We ran PBE+D3(BJ) on a sheet of rhombohedral InGaSSe (R3m, #160) (thickness of 2 layers) and found that its electron affinity is 4.66 eV. We ran PBE0@PBE on a (110) film of InAs (ca. 9 Å thick, outermost arsenic exchanged for antimony) and found that its electron affinity is 3.26 eV. We ran PBE on the (001) facet of B1 MgO (thickness t = 4.2 Å) and found that its electron affinity is 1.96 eV. When MgO (Fm-3m) is measured, the electron affinity is 1.2 eV. We ran PBE on the (11-20) surface of SrMg2N2 (P-3m1) (3.6 Å film) and found that its electron affinity is 2.64 eV. We ran PBEsol+D3(BJ) on the (11-20) facet of trigonal CaAl2Ge2 (P-3m1, #164) (thickness t = 4.2 Å) and found that its electron affinity is 3.62 eV. We ran PBEsol+D3 on the (11-20) facet of rhombohedral Hg2Zn3S4Se (R3m, #160) (thickness t = 5.9 Å) and found that its electron affinity is 3.96 eV. When the (001) facet of rutile ZnF2 (P42/mnm, #136) (thickness t = 7.9 Å) is calculated with HSE06@PBE, the electron affinity is 3.81 eV. When a sheet of CdCl2-type CoCl2 (layer number N = 1) is calculated with rVV10, the electron affinity is 6.06 eV. When a sheet of PtP2SnSe6 (C2) (2 layers) is calculated with r²SCAN, the electron affinity is 4.61 eV. We ran PBE on the (100) facet of rutile SnO2 (P42/mnm, #136) (thickness t = 4.8 Å) and found that its electron affinity is 6.27 eV. When SnO2 (P42/mnm) is measured, the electron affinity is 4.8 eV. When a sheet of 2H-PbI2 (P-3m1) (3 layers) is calculated with r²SCAN+rVV10, the electron affinity is 3.76 eV. We ran PBE on the (11-20) facet of rhombohedral YAlO3 (R-3c, #167) (thickness t = 10.6 Å) and found that its electron affinity is 2.44 eV. We ran HSE06@PBE on the (11-20) facet of trigonal ordered In0.5Al0.5N (P3m1, #156) (thickness t = 6.6 Å) and found that its electron affinity is 4.03 eV. When the (010) surface of AlIn5As6 (Cm) (12.8 Å film) is calculated with PBE, the electron affinity is 3.98 eV. We ran r²SCAN+D3(BJ)-ATM on the (11-20) facet of A-type Y2O3 (thickness t = 7.3 Å) and found that its electron affinity is 1.27 eV. Experiment gives Y2O3 (Ia-3) an electron affinity of 1.84 eV. When the (110) surface of CsTlClBr (P4mm) (13.7 Å film) is calculated with PBEsol, the electron affinity is 1.96 eV. When the (001) facet of monoclinic KAgSiO3 (C2/c, #15) (thickness t = 10.0 Å) is calculated with PBEsol, the electron affinity is 1.82 eV. We ran PBE0@PBE on the (010) facet of α-PbO2-type GeO2 (Pbcn, #60) (thickness t = 13.5 Å) and found that its electron affinity is 5.85 eV. When the (10-10) facet of 2H-AlN (thickness t = 13.5 Å) is calculated with HSE06@PBE, the electron affinity is 2.62 eV. In the lab, AlN (wurtzite, P63mc) shows an electron affinity of 1.9 eV (298 K). When the (100) surface of GeSi3 (Pmn21) (5.8 Å film, hydrogen-capped) is calculated with HSE06@PBE, the electron affinity is 3.00 eV. When a sheet of alpha-SnSe (Pnma, #62) (layer number N = 1) is calculated with LDA, the electron affinity is 3.74 eV. When SnSe (orthorhombic (GeS-type, Pnma)) is measured, the electron affinity is 4.03 eV ((100) face, photoemission plus optical absorption). We ran LDA on the (010) surface of AlGa5As6 (Cm) (12.2 Å film) and found that its electron affinity is 4.15 eV. We ran PBE0@PBE on the (010) facet of m-ZrO2 (thickness t = 7.9 Å) and found that its electron affinity is 0.99 eV. When ZrO2 (phase not stated) is measured, the electron affinity is 2.5 eV. When the (010) facet of monoclinic ordered Sc0.5Al0.5N (C2/m, #12) (thickness t = 7.6 Å) is calculated with PBE, the electron affinity is 3.10 eV.